InN [#187]; PBE; near-Fermi-level density of states (DOS, window half-width ≈ 0.2 eV): 0.183 states/eV per atom; average vF: 4.008 10⁵ m/s; energy difference ΔE with respect to the wurtzite phase: 572.7 meV per atom
B2 RuAl [#221], +2.4% (001) biaxial strain; r2SCAN; lowest ω_opt(Γ) (< 0 if imaginary): 302.7 1/cm
MoWN₂ [#123]; PET-OMat-S (machine-learned potential); lowest ω_opt(Γ) (< 0 if imaginary): -400.1 1/cm
α-Al₂O₃, under an applied pressure of 2 GPa; SevenNet-l3i5 (machine-learned potential); atomic volume: 8.7 Å³/atom [experiment: Al2O3 (R-3c) at ambient pressure: volume = 8.53 Å³/atom (diffraction)]
YScAlN₃ [#44]; BLYP; hole effective mass (harmonic mean over directions): 0.397 m₀
Ga₄AsSb₃ [#38], [010] axis strained uniaxially by -1%; SevenNet-0+D3(BJ) (machine-learned potential); energy difference ΔE with respect to the unstrained lattice: 0.399 meV per atom; uniaxial stress (tension positive): -0.463 GPa
PbVAlO₄ [#64]; r2SCAN; magnetization M: 0.00 μB per atom
Li₂PtCd [#216]; PBE; atomic volume: 16.2 Å³/atom
Mg3Cd3SeTe5 [P3m1], +3% shear strain between [11-20] and [1-100]; PBEsol+D3(BJ); hole effective mass (harmonic mean over directions): 0.281 m₀
PdNi₃Si₄ [#6], [001] axis strained uniaxially by -2%; PBE; near-Fermi-level density of states (DOS, window half-width ≈ 0.2 eV): 0.268 states/eV per atom
Zn2As2O7 [C2/m], on the lattice of Zn2V2O7; LDA; effective mass of electrons: 0.28 m₀
MgZn2O3 [Imm2], +1% uniaxial strain along [010]; PBE; energy difference ΔE with respect to the unstrained lattice: 0.398 meV per atom; uniaxial stress (tension positive): 1.126 GPa